Computed values

According to DFT (LDA), TaPI (P-6m2) (P-6m2 order with 5% unlike pairs) has a density of states within about 0.4 eV of the Fermi level of 0.549 states/eV per atom.
According to DFT-PBEsol, Nb2TiVO8 (Cm) has a density of states within about 0.4 eV of the Fermi level of 0.398 states/eV per atom and a spin polarisation near the Fermi level of 61.93 %.
At the PBE+D3(BJ) level, HfTi4S3Se7 (P3m1) (+1.2% biaxial strain in the (0001) plane) (remark: doubtful) shows a density of states within about 0.4 eV of the Fermi level of 0.270 states/eV per atom.
At the DFT (LDA) level, CsMo2Se6 (Fd-3m) shows a density of states within about 0.4 eV of the Fermi level of 0.854 states/eV per atom.
At the DFT-PBEsol level, niobium vanadium nitride (Nb2VN3) (P-6m2) (+2.4% biaxial strain in the (0001) plane) shows a density of states within about 0.4 eV of the Fermi level of 0.242 states/eV per atom, an energy relative to the unstrained cell of 25.40 meV/atom and a mean in-plane stress, positive in tension of 16.63 GPa.
At the r2SCAN+rVV10 level, Mo4Se3Te5 (Pm) (remark: doubtful: the average over energy may be far from the value at the Fermi level itself, and can even change the other way) shows a density of states within about 0.4 eV of the Fermi level of 0.285 states/eV per atom.
At the DFT-PBE level, Nb2CN (R-3m) shows a density of states within about 0.4 eV of the Fermi level of 0.423 states/eV per atom.
According to DFT (LDA), zirconium titanium nitride (ZrTi7N4) (Cm) has a density of states within about 0.4 eV of the Fermi level of 0.528 states/eV per atom.
According to DFT-PBEsol, titanium hafnium niobium oxide (TiHf2NbO8) (Pmmm) (+2.4% biaxial strain in the (100) plane) (remark: doubtful) has a density of states within about 0.4 eV of the Fermi level of 0.266 states/eV per atom, a spin polarisation near the Fermi level of 19.85 % and an energy relative to the unstrained cell of 14.62 meV/atom.
At the rev-vdW-DF2 level, copper indium gallium sulfide (CuIn4GaS8) (F-43m) (+2% biaxial strain in the (111) plane) shows a density of states within about 0.4 eV of the Fermi level of 0.099 states/eV per atom.
At the rev-vdW-DF2 level, Cu2SSe (P3m1) shows a density of states within about 0.4 eV of the Fermi level of 0.332 states/eV per atom.
At the vdW-DF-cx level, Pt4SSe4Te3 (Cm) (+3.6% biaxial strain in the (001) plane, other dimensions held) (remark: doubtful) shows a density of states within about 0.4 eV of the Fermi level of 0.291 states/eV per atom.
At the DFT (LDA) level, rhenium bismuth oxide (ReBiO4) (Cmcm) (-3% uniaxial strain along [001]) shows a density of states within about 0.4 eV of the Fermi level of 0.227 states/eV per atom, an energy relative to the unstrained cell of 7.249 meV/atom and a uniaxial stress, positive in tension of -5.670 GPa.
According to DFT-r2SCAN, Nb2W2As3P5 (Cm) (-2% uniaxial strain along [010]) (remark: doubtful: the average over energy may be far from the value at the Fermi level itself, and can even change the other way) has a density of states within about 0.4 eV of the Fermi level of 0.256 states/eV per atom.
According to DFT-PBEsol, tantalum aluminum carbide (Ta3AlC2) (P6_3/mmc) (-2.25% uniaxial strain along [0001]) has a density of states within about 0.4 eV of the Fermi level of 0.225 states/eV per atom, an energy relative to the unstrained cell of 7.337 meV/atom and a uniaxial stress, positive in tension of -7.457 GPa.
According to DFT-r2SCAN, Fe3Co4Ni5 (Pmm2) (+5.4% shear strain between [001] and [010]) has a density of states within about 0.4 eV of the Fermi level of 0.667 states/eV per atom, a spin polarisation near the Fermi level of -57.71 % and a largest spin moment on one atom of 3.022 μB.
According to DFT-r2SCAN, intermetallic Hf3Ti2Ga3 (P6_3/mcm) (+2.4% biaxial strain in the (0001) plane, other dimensions held) (remark: doubtful: the average over energy may be far from the value at the Fermi level itself, and can even change the other way) has a density of states within about 0.4 eV of the Fermi level of 0.839 states/eV per atom.
According to rev-vdW-DF2, tungsten rhenium oxide (WRe3O12) (Pmm2) (remark: doubtful) has a density of states within about 0.4 eV of the Fermi level of 0.349 states/eV per atom.
Measurements on PtFe (P4/mmm) find an ordered moment of 2.8 μB (for Fe, by neutron diffraction, on a bulk sample). According to DFT-PBEsol, L10 PtFe (-1.5% biaxial strain in the (110) plane) (remark: not the ground state) has a density of states within about 0.4 eV of the Fermi level of 1.074 states/eV per atom, a largest spin moment on one atom of 2.794 μB, an energy relative to the unstrained cell of 5.966 meV/atom and a mean in-plane stress, positive in tension of -4.914 GPa.
At the DFT-r2SCAN level, hafnium vanadium aluminum carbide (HfVAlC) (P-6m2) (P3m1 order with 0% unlike pairs) shows a density of states within about 0.4 eV of the Fermi level of 0.467 states/eV per atom.
At the DFT-PBE level, HgBa2Ca2Cu3O8 (P4/mmm) (remark: doubtful: the average over energy may be far from the value at the Fermi level itself, and can even change the other way) shows a density of states within about 0.4 eV of the Fermi level of 0.150 states/eV per atom.
At the SCAN level, Pd4GeSi3 (P2_1) shows a density of states within about 0.4 eV of the Fermi level of 0.299 states/eV per atom.
At the DFT-r2SCAN level, CrVPt2Cd2 (Cm) shows a density of states within about 0.4 eV of the Fermi level of 0.715 states/eV per atom and a largest spin moment on one atom of 3.604 μB.
At the r2SCAN+rVV10 level, titanium cobalt antimonide (Ti5CoSb2) (I4/mcm) shows a density of states within about 0.4 eV of the Fermi level of 1.165 states/eV per atom.